Calculated properties

B5N4P (space group Imm2, no. 44); HISS+SOC; calculated smallest direct gap 1.931 eV
Hf2V3Co (space group R-3m), -2% uniaxial strain along [11-20]; SevenNet-0 (machine-learned potential); volume 15.8 Å³/atom
KTlH2F4 (space group I422); B3LYP (remark: without LO-TO splitting); top optical phonon 1302 cm-1
RbPBr6 (space group C2/m, no. 12), biaxial ε_∥ = +1.5%, (001) plane; LDA (remark: without LO-TO splitting); top optical phonon 354 cm-1
intermetallic AuIn2 (space group I4/mcm, no. 140); PET-OMat-S (machine-learned potential) (remark: doubtful: it relaxed to a cell whose proportions differ from the given one's by over 8%); volume 23.6 Å³/atom; vs measured: AuIn2 (Fm-3m): volume = 22.91 Å³/atom (diffraction)
cesium rubidium platinum hydride CsRbPtH2 (space group R3m, no. 160); LDA; elastic constant C33 29.12 GPa; elastic constant C44 3.83 GPa; Poisson's ratio (Hill average) 0.371; longitudinal speed of sound in a polycrystal 2.163 km/s; transverse speed of sound in a polycrystal 0.979 km/s; elastic Debye temperature 109.4 K
InAl3N3As (space group R3m), -0.75% biaxial strain in the (0001) plane; LDA; volume 13.7 Å³/atom
In2Ga2Al3As7 (space group R3m); r2SCAN+D3(BJ); mean electron mass 0.08 m_e
lithium lanthanum selenide LiLaSe2 (space group R-3m, no. 166); PBEsol (remark: without LO-TO splitting); top optical phonon 247 cm-1
cobalt boride CoB (space group P63/mmc, no. 194), in the IrB lattice; HSE06; net moment 0.65 μB/atom
intermetallic Hf2Mo (space group I4/mmm, no. 139), in the Ti2Mo lattice; PBEsol; density of states within about 0.2 eV of the Fermi level 1.282 states/eV per atom; mean Fermi velocity 3.931 10⁵ m/s
L12 Mn3Ge, biaxial ε_∥ = -2%, (001) plane; r²SCAN; density of states within about 0.2 eV of the Fermi level 0.614 states/eV per atom; mean Fermi velocity 2.609 10⁵ m/s; spin polarisation near the Fermi level -39.16 %; largest spin moment on one atom 3.187 μB; energy relative to the unstrained cell 7.410 meV/atom; mean in-plane stress, positive in tension -4.262 GPa; vs measured: unstrained Mn3Ge (Pm-3m): ordered moment = 0.87 μB (powder, for Mn, saturation magnetisation per Mn)
nickel palladium platinum antimonide NiPd2Pt3Sb6 (space group R-3, no. 148); MACE-MPA-0 (machine-learned potential); bulk modulus 111 GPa
HfMo3Se2Te6 (space group P3m1, no. 156); LDA; energy of formation -0.48 eV/atom
lutetium yttrium oxide LuYO3 (space group P21/m, no. 11); HSE06; calculated smallest direct gap 3.940 eV; shear modulus (Hill average) 34.72 GPa; Young's modulus (Hill average) 89.52 GPa; Poisson's ratio (Hill average) 0.289; longitudinal speed of sound in a polycrystal 4.286 km/s; transverse speed of sound in a polycrystal 2.334 km/s
strontium hafnium selenide Sr2HfSe4 (space group I4/mmm, no. 139); r²SCAN; energy of formation -1.88 eV/atom